Computed values

WC run on TaMo₃N₄ (space group P3̄m1, trigonal) finished: density of states within about 0.2 eV of the Fermi energy = 0.352 states/eV per atom
DFT (PBE) run on ScBiSSeTe, neutral antisite Te on the S sublattice (TeS) (next to 2 Bi and 4 Sc) in a sheet, 20-atom simulation cell (remark: doubtful) finished: CBM depth below vacuum = 4.8 eV
DFT (LDA) run on In₂PSb (space group P4̄m2, tetragonal), neutral antisite In on the Sb sublattice (InSb), 32-site supercell, all Δμ = 0 relative to the elemental phases (remark: doubtful: it includes the strain energy of another functional's geometry) finished: defect formation energy = 1.4 eV
DFT (PBE) run on Al₃In (space group R3̄m, rhombohedral), Sn substituting for In (SnIn), doped with 11.1% tin and biaxially strained by -1.5% in the (111) plane finished: lattice parameter a = 5.923 angstrom
DFT (PBE) run on cubic boron monoarsenide (space group F4̄3m, cubic) finished: computed band gap = 1.2 eV; vs experiment: band gap = 1.82 eV (cubic (zinc blende), single crystal, 300 K, UV-visible absorption)
DFT (r2SCAN) run on BaHfCCl (space group R3m) finished: density of states within about 0.4 eV of the Fermi energy = 0.336 states/eV per atom
DFT (PBE) run on La₂CuSi (110) surface (space group P4/mmm, tetragonal), 7.7 Å thick layer finished: E_vac − EF = 3.2 eV
DFT (r2SCAN) run on Ge2SiC (space group P-4m2), neutral Si-on-C antisite, 32-atom cell finished: average outward movement of the atoms coordinating the defect site = 0.291 angstrom, largest atomic shift in the host crystal = 0.295 angstrom
DFT (r2SCAN) run on Ru3RhCo2Al6 (space group P2/m) finished: density of states within about 0.4 eV of the Fermi energy = 0.436 states/eV per atom
DFT (PBE) run on Li₂Si (space group R3̄m, rhombohedral) finished: density of states within about 0.4 eV of the Fermi energy = 0.183 states/eV per atom
rev-vdW-DF2 run on Mo₂S₃Te (space group Pmn2₁, orthorhombic), neutral Te vacancy defect (VTe), 24-atom simulation cell finished: average outward movement of the atoms coordinating the defect site = -0.068 angstrom, largest atomic shift in the host crystal = 0.080 angstrom
r2SCAN+D3(BJ) run on TaNbC₂ (space group P4/mmm, tetragonal) (remark: without LO-TO splitting) finished: highest optical phonon frequency at Γ = 618 cm⁻¹
optB88-vdW run on ZrAsBr (space group P3m1) finished: CBM effective mass = 1.00 m_0
DFT (r2SCAN) run on niobium(IV) selenide (space group P6₃/mmc, hexagonal), atomically thin sheet, 4L finished: E_vac − EF = 5.7 eV; vs experiment: NbSe2 (P63/mmc): work function = 5.9 eV
DFT (PBE) run on PtPdSi2 (space group P21/m), In substituting for Si (site 1 of 2), under -3% of biaxial strain in the (010) plane (on the ordered crystal's own axes), 1 in 16 (remark: doubtful: it includes the strain energy of another functional's geometry) finished: substitutional energy = 0.7 eV
DFT (PBEsol) run on SiSn (110) surface (space group F4̄3m, cubic), d_slab = 6.4 Å, hydrogen termination finished: CBM depth below vacuum = 3.3 eV
DFT (PBEsol) run on sodium orthothioborate (space group C2/c, monoclinic) finished: mh* (harmonic average over directions) = 1.814 m_0
DFT (PBE) run on aluminium tantalate (001) surface (space group C2/m, monoclinic), 12.3 Å thick layer finished: computed band gap = 4.0 eV
DFT (LDA) run on VCo₂Si₆ (space group P3̄m1, trigonal), In substituting for Si (In_{Si}) (next to 1 Co, 3 Si and 3 V), on 1 of 24 sublattice sites (remark: doubtful: it includes the strain energy of another functional's geometry) finished: substitutional energy = 1.3 eV
DFT (PBE) run on 3C-aluminium nitride (110) surface, 6.2 Å thick layer finished: computed band gap = 2.5 eV; vs experiment: bulk AlN (zinc blende, F-43m): band gap = 5.34 eV (indirect)
DFT (PBEsol) run on B2 AgY, neutral Ag vacancy defect (VAg), Y-rich case, periodic cell with 32 atoms finished: defect formation energy = 0.8 eV
HSE06@PBE run on Ga₄Te₃S, atomically thin sheet finished: computed band gap = 1.7 eV
r2SCAN+rVV10 run on Ta₆AlSiC₄ (space group P6̄m2, hexagonal), neutral interstitial Al (Alᵢ), 48-site supercell, all Δμ = 0 relative to the elemental phases (remark: doubtful: it includes the strain energy of another functional's geometry) finished: defect formation energy = 2.9 eV
DFT (r2SCAN) run on AgTaS₃ (110) surface (space group Cmcm, orthorhombic), 13.0 Å thick layer finished: computed band gap = 0.3 eV